Simulation summary

ScGaAl2O6 [R3, #146], uniaxial [0001] strain of +1.5% by PW91 (remark: doubtful) -> directional harmonic mean hole mass ⟨1/m_h*⟩⁻¹ 3.313 mₑ
BiSbSe2Te, 2D sheet, biaxial in-plane strain ε = -2% by GGA-PBEsol -> ionisation energy 5.42 eV
HfZrVO6 [P3m1] by CHGNet 0.3.0 (machine-learned potential) (remark: without LO-TO splitting) -> highest-frequency Γ mode without LO–TO splitting 639 cm^-1
RuIr [P4/mmm, #123] by GGA-PBEsol -> lowest q = 0 optical phonon frequency ν_opt (minus sign if imaginary) 155.9 cm^-1
ScAlN2 [P3m1] by PET-MAD-S 1.6 (machine-learned potential) (remark: without LO-TO splitting) -> highest-frequency Γ mode without LO–TO splitting 705 cm^-1
TiMo2CrB4 [Amm2], -2% biaxial strain in the (100) plane by GGA-PBE -> DOS within ~0.2 eV of E_F 0.546 states/eV per atom, strain energy 15.53 meV/atom, average in-plane normal stress (+ tensile, − compressive) -12.96 GPa
Li2TaNbO6 [R-3, #148] by PET-OMat-S (machine-learned potential) -> lowest q = 0 optical phonon frequency ν_opt (minus sign if imaginary) -110.4 cm^-1
WHfS4 [P21/m], at 6 GPa by LDA -> DOS within ~0.4 eV of E_F 0.264 states/eV per atom
InSbNi2O6 [R3] by GGA-PBEsol -> lattice parameter a 5.203 Å, cell parameter along the c axis 13.97 Å, density ρ 6.842 g/cc, mean nearest-neighbor separation 2.017 Å; vs measured: a = 5.216, c = 14.014 Å (ordered corundum derivative (Ni3TeO6 type), powder, hexagonal setting, quoted from earlier experiment)
WMoPt2 [Pm], +1.5% uniaxial strain along [001] by GGA-PBEsol -> calculated VBM–CBM gap 0.00 eV
TiCoSi [Pnma, #62] by CHGNet 0.3.0 (machine-learned potential) -> mean atomic volume 13.1 Å3/atom
Au8O3S [P-42m, #111], under biaxial strain of +1.6% in the (001) plane by GGA-PBEsol -> m_e* 0.61 mₑ
Si6C5Ge [Cm, #8], under biaxial strain of -4.5% in the (010) plane by GGA-PBEsol -> DOS within ~0.4 eV of E_F 0.054 states/eV per atom, average in-plane normal stress (+ tensile, − compressive) -19.63 GPa
Pb6SnSe7 [I4/mmm], +2% uniaxial strain along [001] by GFN1-xTB (tight binding) -> mean atomic volume 25.9 Å3/atom
BeBrCl [Ima2], +2% uniaxial strain along [001], other dimensions held by HSE06@PBE -> calculated VBM–CBM gap 7.00 eV
TiGeSi [Fdd2, #43], [100]–[001] shear strain: +1.2% by LDA -> mean nearest-neighbor separation 2.547 Å, shortest bond length from Ge to its first coordination sphere 2.550 Å, distance from Ge to its farthest first-shell neighbor 2.801 Å
BaSrTi2O6 [Pm, #6] by rigid-ion Morse (force field) (remark: doubtful) -> mean atomic volume 12.4 Å3/atom
ScTaO4 [C2/c], at 10 GPa by PET-OMAD-S (machine-learned potential) -> enthalpy with the P-4m2 phase taken as zero -43.72 meV/atom
tetragonal WO3 [P4/ncc, #130], under biaxial strain of +3.6% in the (001) plane by GGA-PBEsol (remark: doubtful) -> directional harmonic mean hole mass ⟨1/m_h*⟩⁻¹ 1.647 mₑ
MnTi2O5 [Cmcm, #63] by r²SCAN -> highest spin moment of any atom 4.460 Bohr magnetons
ordered Ta1.6Nb0.4Si [C2/m, #12] by GGA-PBEsol -> average distance from the Si site to its 6 nearest neighbors 2.547 Å
griceite (LiF) by GW (G0W0 from PBE) -> calculated VBM–CBM gap 13.58 eV; vs measured: band gap 13.7 eV (single crystal, optical absorption)
ordered Al0.75In0.25 [Pm-3m, #221], under biaxial strain of +0.75% in the (111) plane by LDA -> mean atomic volume 18.2 Å3/atom
YbSi [Cmcm, #63], uniaxial [100] strain of -0.8% by GGA-PBEsol -> DOS within ~0.2 eV of E_F 0.414 states/eV per atom, average band velocity magnitude at E_F 3.847 10⁵ m/s, strain energy 0.403 meV/atom, uniaxial stress (tension positive) -0.682 GPa